Simulation summary

Compound	Symmetry	Case	Method	Remark	Result	measured
SrPbTe2	I41/amd	(100) surface	r²SCAN+rVV10	-	surface energy σ 0.36 J m-2	-
Al$_2$Te$_5$	C2/c	-	rev-vdW-DF2	-	E$_f$ -0.30 eV atom⁻¹	-
Ga$_2$ZnSiP$_4$(211)	I-42m	-	r²SCAN	-	surface energy σ 1.04 J m-2	-
ThGe(10-10)	P6$_3$/mmc	-	r²SCAN	-	work function 3.07 eV	-
BaPb2F6	Pnma	-	r²SCAN+U	-	total magnetic moment per atom 0.00 μB/atom	-
Nb$_8$BaO$_{14}$	Pbam	-	r²SCAN	-	calculated density 6.39 g/cc; decomposition energy (negative if stable) -26 meV/atom; energy of cohesion 6.83 eV atom⁻¹	-
VCr$_2$FeMgLiO$_8$(001)	C2/m	-	r²SCAN	-	r2SCAN-calculated oxygen adsorption energy ΔE_O 0.72 eV; E$_{ads}$ of CO (r2SCAN) -1.58 eV; r²SCAN adsorption energy difference ΔE_O − ΔE_CO 2.30 eV	-
LiAlP2Se6	P-31c	(0001) surface	r²SCAN	-	valence band maximum below the vacuum level 6.24 eV	-
Ca2Fe2O5	Ima2	-	r²SCAN	-	volume per atom 12.3 Å³ per atom	Ca2Fe2O5 (Pnma): volume 12.40 Å³/atom (diffraction)
rock-salt nickel(II) oxide	-	-	r²SCAN	-	total magnetic moment per atom 0.00 μB/atom	-
Mg$_2$Sc$_2$Tb$_3$SrGe$_4$H$_3$	P4/nmm	-	r²SCAN	4f levels left out	theoretical bandgap energy 0.00 eV	-
Nb$_{15}$GdC$_{16}$	Im-3m	-	r²SCAN	-	B$_0$ 294 GPa	-
BeMgTe$_2$	Pna2$_1$	-	r²SCAN	-	calculated density 4.31 g/cc; decomposition energy (negative if stable) 37 meV/atom; energy of cohesion 3.24 eV atom⁻¹	-
Cu$_2$Te$_3$I$_2$(0001)	R-3m	-	r²SCAN+rVV10	-	surface energy σ 0.12 J m-2	-
Zn$_{31}$PbS$_{32}$	P-43m	-	the study of doping limits (r²SCAN, against HSE06's band edges)	-	VBM-referenced Fermi energy at the hole-doping limit -0.47 eV; E$_{CBM}$ − E$_{pin}$ for n-type doping 1.13 eV	-
FeTiSb(110)	P4$_2$/mmc	-	r²SCAN	-	work function 3.67 eV	-
Ac$_2$Se$_3$	Pnma	-	HSE	-	theoretical minimum direct band gap 1.72 eV	-
kesterite SnBeCu$_2$Se$_4$	-	-	HSE	-	total magnetic moment per atom 0.00 μB/atom	-
Ba$_3$NiTa$_2$O$_9$ (barium nickel tantalate)	P-3m1	-	r²SCAN+U	-	total magnetic moment per atom 0.00 μB/atom	-
ordered Ba$_{0.2}$Sr$_{0.8}$O	I4/m	-	r²SCAN+rVV10	-	calculated density 5.30 g/cc; decomposition energy (negative if stable) 20 meV/atom; energy of cohesion 5.40 eV atom⁻¹	-
ordered ZnGa$_{0.6}$Al$_{0.4}$AsS	Pmm2	-	r²SCAN	-	B$_0$ 75 GPa	-
NiTaB(150)	Cmcm	spin polarization neglected	r²SCAN	-	surface energy σ 3.12 J m-2	-
RuTi$_{16}$Mg$_{15}$O$_{48}$	R3	-	r²SCAN	-	volume per atom 10.2 Å³ per atom	-
hexagonal close-packed yttrium	-	spin polarization neglected	r²SCAN	-	E$_f$ 0.04 eV atom⁻¹	-